TM gives BaTa3NbO6 (Pmmm) a density of states within about 0.4 eV of the Fermi energy of 0.219 states/eV per atom.
DFT-PBEsol gives hexagonal Al1 Cu3 Ti2 (P63/mmc) an elastic stiffness c13 of 88.82 GPa, an elastic stiffness c33 of 245.8 GPa, an elastic stiffness c44 of 62.38 GPa, a largest local spin magnetic moment μ_spin of 0.991 μ_B, a ν_VRH of 0.286 and a longitudinal sound velocity v_l (polycrystalline) of 6.129 km/s.
MACE-MPA-0 (machine-learned potential) predicts that tetragonal B2 C1 Ni2 Tb1 (I4/mmm) has a V/N of 11 Å³/atom. When it is measured, the volume is 10.96 Å³/atom (diffraction).
SCAN+rVV10 predicts that an I-on-At substitution in cubic At6 Fr2 Th1 (Fm-3m) (site fraction 1/24) (remark: doubtful: it includes the strain energy of another functional's geometry) has a ΔE_sub of -0.4 eV.
DFT-r2SCAN gives monoclinic Ca1 Rb2 Se4 Sn2 (C2/m) a V/N of 32 Å³/atom.
optB88-vdW gives the (100) facet of triclinic Ag8 Cu1 (P-1) (film 9.4 angstroms in thickness) a calculated electronic band gap of 0.0 eV.
DFT-HSE06 gives a neutral vacant N site (site 1 of 3) in monoclinic N5 Sc6 (C2/m) (33-atom supercell, Sc-rich conditions) (remark: doubtful: it includes the strain energy of another functional's geometry) a defect formation energy of 0.4 eV.
DFT-r2SCAN gives Zn substituting for Cu in V5Cu (C2/m) (1 in 4) a unit cell dimension a of 4.287 Å, a cell parameter along the b axis of 12.04 Å, a lattice parameter c of 3.032 Å, an average distance from the dopant site to its 14 nearest neighbors of 2.762 Å and a volume change per atom of 0.634 %.